How well do first-principles methods describe Lu2FeB6 (Pbam)?

Volume: calculated: r2SCAN 9.66 Å³/atom | measured: 9.86 Å³/atom (diffraction)